Calculated properties

At the rVV10 level, Ti3SO5 in P31m (remark: doubtful: two programs disagree under rVV10) shows a lowest optical phonon frequency at Γ (imaginary shown as negative) of -67.30 cm-1. At the HISS level, InGa3P2Sb2 in P3m1 (remark: doubtful) shows a theoretical bandgap energy of 0.3 eV. At the DFT-PBEsol level, Ti2VRh in P4/mmm shows a K0 of 181 GPa. At the PET-MAD-S 1.6+D3(BJ) (machine-learned potential) level, BeCdSi2As4 in I-4 shows a C44 of 56.47 GPa, a Poisson's ratio (Voigt–Reuss–Hill average) of 0.252, a polycrystalline P-wave velocity of 5.293 km/s, a transverse elastic wave velocity in the polycrystal of 3.048 km/s and a ΘD (elastic) of 364.9 K. At the DFT-PBEsol level, SrSb2Sc2O7 in R32 shows a mean atomic volume of 18 Å³ per atom. At the PET-MAD-S 1.6 (machine-learned potential) level, HfTi2Pt4Sb4 in I-42m shows a K0 of 104 GPa. According to HISS, GeSn2Se6 in C2/m has a theoretical minimum direct band gap of 1.136 eV. According to DFT (LDA), Si5CGe4 in I-4m2 (strained +2.4% in shear between [110] and [001]) has a DOS within ~0.2 eV of EF of 0.068 states/eV per atom. At the r2SCAN+D3(BJ)-ATM level, FrCs5H2F4 in C2/m (remark: doubtful: it includes the strain energy of another functional's geometry) shows a heat of formation of -2.0 eV per atom. According to DFT-PBEsol, AgAl3P2Se2 in P-4m2 has a G_Hill of 27.37 GPa, an isotropic Young's modulus in the Voigt–Reuss–Hill (VRH) scheme of 72.99 GPa, a C11 of 121.8 GPa, a C12 of 35.92 GPa and a C13 of 59.52 GPa. At the DFT-r2SCAN level, MgAu2GeS2Se2 in C2 shows a lowest optical phonon frequency at Γ (imaginary shown as negative) of 45.49 cm-1, a mean clamped-ion dielectric constant of 6.144 and an isotropically averaged refractive index n(λ → ∞) of 2.479. According to DFT-r2SCAN, Mg4LaZn in P4/mmm has a lowest optical phonon frequency at Γ (imaginary shown as negative) of 70.47 cm-1. At the DFT-PBEsol level, Sc4PAsBi2 in P2/m (strained +5.4% in shear between [010] and [001]) shows a theoretical bandgap energy of 0.0 eV. According to vdW-DF-cx, LiVCoAl in F-43m (-2.4% biaxial strain in the (001) plane) has a mean atomic volume of 11 Å³ per atom. At the DFT-r2SCAN level, lutetium tantalate (LuTaO4) in Cmc21 shows an electron effective mass m* of 1.64 m₀. At the r2SCAN+D3(BJ)-ATM level, Ti3PdAg2 in P4/mmm shows a mean atomic volume of 16 Å³ per atom. At the MS1 level, LiZrRhGe in F-43m shows a theoretical bandgap energy of 1.7 eV. At the DFT-r2SCAN level, TiNbMoCo in F-43m (remark: doubtful) shows a ⟨vF⟩ of 3.623 10⁵ m/s. According to DFT-PBEsol, OsRuP4 in P2/m has a lowest optical phonon frequency at Γ (imaginary shown as negative) of 174.6 cm-1. According to DFT-r2SCAN, cadmium diphosphide (CdP2) in I4122 has a mean atomic volume of 22 Å³ per atom. As measured, CdP2 (Pna21) has a volume of 23.07 Å³/atom (diffraction). According to DFT-PBEsol, Ba2Ag5BiSe2S4 in C2/m has a polycrystalline P-wave velocity of 3.498 km/s, a transverse elastic wave velocity in the polycrystal of 1.634 km/s and a ΘD (elastic) of 191.6 K. At the DFT-r2SCAN level, CaSn2 in P-3m1 (+4.5% [11-20] uniaxial strain) shows a mean lateral strain ε_lat of -1.612 %. At the optB88-vdW level, Ca4CuZn in P4/mmm shows a DOS within ~0.2 eV of EF of 0.964 states/eV per atom. According to DFT-r2SCAN, dhcp palladium (+0.8% [11-20] uniaxial strain) has a mean atomic volume of 15 Å³ per atom. Measurements on unstrained Pd (Fm-3m) find a volume of 14.71 Å³/atom (diffraction). According to PET-OMAD-S (machine-learned potential), Au3AgCu2 in P4/mmm has a G_Hill of 37.20 GPa, an isotropic Young's modulus in the Voigt–Reuss–Hill (VRH) scheme of 102.9 GPa, a C11 of 196.7 GPa, a C12 of 114.9 GPa, a C13 of 132.6 GPa and a C33 of 164.7 GPa. At the GW (G0W0 from HSE06) level, MgZn3Se4 in P-4m2 shows a theoretical minimum direct band gap of 3.243 eV. At the DFT-r2SCAN level, MgNiP in P4/nmm shows a phonon-limited basal-plane resistivity at room temperature of 24.52 uOhm cm, a c-axis resistivity due to electron-phonon scattering at room temperature of 32.43 uOhm cm, an electron-phonon coupling strength λ of 0.372 and a mean free path of electrons at room temperature of 5.604 nm. According to DFT-PBEsol, In4Co in I4/m (at the lattice parameters of Mg4Co) has a lowest optical phonon frequency at Γ (imaginary shown as negative) of 62.61 cm-1. According to rVV10, H2Sn2SOI2 in Cm (remark: without LO-TO splitting) has a highest-frequency Γ mode without LO–TO splitting of 3528 cm-1. According to GW (G0W0 from PBE), Rb3PSe4 in I-43m has a theoretical minimum direct band gap of 3.754 eV. According to DFT-PBEsol, ZrRh2Pd in P4/mmm has a C13 of 173.4 GPa, a C33 of 325.5 GPa, a C44 of 139.9 GPa, a Drude plasma energy ħω_p averaged over directions of 5.423 eV, an ωp (basal plane) of 5.500 eV and a free-carrier plasma energy in the c direction of 5.268 eV. According to DFT-HSE06, β-cristobalite silica in I-42d ((110) in-plane biaxial strain of +1.5%) has a mean atomic volume of 16 Å³ per atom. When unstrained SiO2 (P3221) is measured, the volume is 12.58 Å³/atom (298 K, diffraction).